Within r2SCAN meta-GGA, ScAl₂ (112̄0) (P6/mmm, hexagonal) (film thickness 13.4 Å) is found to have a γ_surf of 1.36 J m-2.

Within vdW-DF2, Ti2N (P-31m) (remark: doubtful: it includes the strain energy of another functional's geometry) is found to have a ΔHf of -1.17 eV/atom. As measured, Ti2N (P42/mnm) has a formation enthalpy of -397.4 kJ/mol (handbook value quoted as experimental).

Within r2SCAN meta-GGA, Ta₂MnRu₃ (P4/mmm, tetragonal) is found to have a magnetic moment per atom of 0.78 μB/atom.

Within GGA-PBEsol, Ca₃Ni₄Cu₄ (I4̄2m, tetragonal) is found to have a DOS within ~0.4 eV of EF of 0.701 states/eV per atom.

A thin (010)-oriented layer of Cs₂Se (cesium selenide) (~10 Å thick, outermost Cs replaced by Rb) was studied in HSEsol, where its CBM depth below vacuum equals 1.03 eV.

A neutral vacancy on the In sublattice (V_In) (site 3 of 4) in In₄Ga₃P₂As₅ (R3m, rhombohedral) (42-atom supercell, referenced to the pure elements) was studied in r2SCAN+D4 (remark: doubtful: it includes the strain energy of another functional's geometry), where its formation energy equals 3.37 eV.

A neutral vacancy on the Sn sublattice (V_Sn) in MgIn₂SnO₆ (R3, rhombohedral) (40-atom supercell, referenced to the pure elements) was studied in MS-B86bl (remark: doubtful: it includes the strain energy of another functional's geometry), where its formation energy equals 10.31 eV.

HfPdCu (P4/mmm) was studied in optPBE-vdW, where its DOS within ~0.4 eV of EF equals 0.471 states/eV per atom.

A neutral vacancy on the Ti sublattice (V_Ti) in TiWMo₂Si₈ (P4/mmm, tetragonal) (48-atom supercell, referenced to the pure elements) was studied in HSE06 hybrid DFT (remark: doubtful: it includes the strain energy of another functional's geometry), where its formation energy equals 4.31 eV.

Rh-site Au (Au_Rh) in SrRhZnIn (R3m, rhombohedral) (1 out of 8) was studied in SevenNet-0 (machine-learned potential), where its ΔE_sub equals -0.30 eV.

Within rVV10, Nb₃PtS₈ (P3̄m1, trigonal) is found to have a theoretical density of 5.001 g/cc, an average nearest-neighbor distance ⟨dNN⟩ of 2.492 Å, a unit-cell parameter a of 6.961 Å, a cell parameter along the c axis of 5.779 Å, an average distance from Pt to its 6 nearest neighbors of 2.482 Å and an average distance from Nb to its 6 nearest neighbors of 2.504 Å.

Within PET-OMat-S (machine-learned potential), Mg4Hf4CuAg3Zn4 (P-43m) is found to have an isotropic aggregate VS of 2.222 km/s and a θD from elastic constants of 282.6 K.

Within SevenNet-l3i5 (machine-learned potential), ordered Sn₀.₅Ge₀.₅B₂O₃F₂ (Cm, monoclinic) (remark: doubtful: it includes the strain energy of another functional's geometry) is found to have an excess enthalpy over a mechanical mixture of P31m SnB₂O₃F₂ and P31m GeB₂O₃F₂ of -0.024 meV/atom.

ZrHf₂Ta₂Co (I4̄m2, tetragonal) was studied in GAM, where its DOS within ~0.4 eV of EF equals 1.082 states/eV per atom and its spin polarization ratio near the Fermi energy equals 1.23 %.

Within r2SCAN meta-GGA, N-site P (P_N) (site 2 of 4) in ZrTi₂N₃ (P3̄m1, trigonal) (1 out of 24) is found to have a unit-cell parameter a of 3.108 Å, a cell parameter along the c axis of 15.20 Å, a ⟨d⟩ from the doped site to its 6 NNs of 2.330 Å and a relative change in volume per atom of 2.420 %.

Sc₂MoO₆ (001) (P4₂/mnm, tetragonal) (film thickness 9.3 Å) was studied in HISS (remark: doubtful: it includes the strain energy of another functional's geometry), where its γ_surf equals 1.45 J m-2.

CsBrF (I4/mmm) was studied in HSE06 hybrid DFT, where its elastic modulus C44 equals 4.28 GPa, its Hill-averaged Poisson ratio equals 0.326, its longitudinal acoustic velocity (polycrystalline average) equals 2.526 km/s, its isotropic aggregate VS equals 1.283 km/s and its θD from elastic constants equals 135.2 K.

CaBiO₃ (010) (P2₁/c, monoclinic) (film thickness 6.0 Å) was studied in GGA-PBEsol, where its valence band maximum below the vacuum level equals 5.62 eV.

Within optB88-vdW, a neutral vacancy on the Au sublattice (V_Au) in Pd₅AuAs (P4/mmm, tetragonal) (28-atom supercell, referenced to the pure elements) (remark: doubtful: it includes the strain energy of another functional's geometry) is found to have a formation energy of 1.57 eV.

Within r2SCAN meta-GGA, the (100) surface of PdCu3 (I4/mmm) (5.5 Å film) is found to have an average nearest-neighbor distance ⟨dNN⟩ of 2.542 Å, a slab thickness between the outermost nuclei of 3.784 Å and a smallest interatomic separation of 2.525 Å.

InScO₂ (Ima2, orthorhombic) was studied in r2SCAN meta-GGA, where its V/N equals 16.8 Å^3/atom.

Within GGA-PBEsol, a thin (112̄0)-oriented layer of CuFeSb (approximately 8 Å thick) is found to have an electron work function of 4.47 eV.

Within r2SCAN meta-GGA, a neutral vacancy on the Al sublattice (V_Al) (next to 2 Ag, 8 Al and 2 Cu) in TiAgCuAl₉ (P4mm, tetragonal) (supercell of 24 atoms) is found to have an average nearest-neighbor outward relaxation at the defect site of -0.072 Å and a largest host-atom relaxation distance of 0.558 Å.

Within PBEsol+DMFT, O-site P (P_O) in H₂MnOCl₂ (Pnma, orthorhombic) (12.5% P doping) is found to have a largest paramagnetic-state d-shell local moment at long times of 4.872 μ_B and a largest equal-time local magnetic moment of any d shell of 4.885 μ_B.

Within r2SCAN meta-GGA, the (001) surface of Mn6Co5Pt (Immm) (6.1 Å film) is found to have an electron work function of 4.40 eV.

Within HISS+SOC, the (10-10) surface of Y3PtAl3Ge2 (P-62m) (18.0 Å film) (remark: doubtful: it includes the strain energy of another functional's geometry) is found to have a γ_surf of 1.04 J m-2.

The (112̄0) surface of CdCN₂ (cadmium cyanamide) (R3̄m, rhombohedral) (film thickness 5.3 Å) was studied in sX-LDA, where its calculated lowest direct band-gap energy E_dir equals 2.837 eV.

Within r2SCAN meta-GGA, the (110) surface of IrRh2Al3 (P4/mmm) (8.4 Å film) is found to have an average nearest-neighbor distance ⟨dNN⟩ of 2.533 Å, a slab thickness between the outermost nuclei of 6.491 Å and a smallest interatomic separation of 2.491 Å.

Within vdW-DF, Fe5Pt4Pd (P2/m) is found to have a DOS within ~0.2 eV of EF of 0.614 states/eV per atom, a spin polarization ratio near the Fermi energy of -43.07 % and a maximum site-projected spin moment of 2.867 μ_B.

Mg-site Ga (Ga_Mg) in α-magnesium sesquicarbide (1 out of 12) was studied in r2SCAN meta-GGA, where its ΔE_sub equals 2.65 eV.

HfTaB₄ (P6/mmm, hexagonal) was studied in DFT-LDA (remark: doubtful: it includes the strain energy of another functional's geometry), where its ΔHf equals -0.91 eV/atom.

Within r2SCAN meta-GGA, Co₄PdNi (P3m1, trigonal) is found to have a lowest zone-center optical phonon frequency (negative if imaginary) of 56.96 1/cm.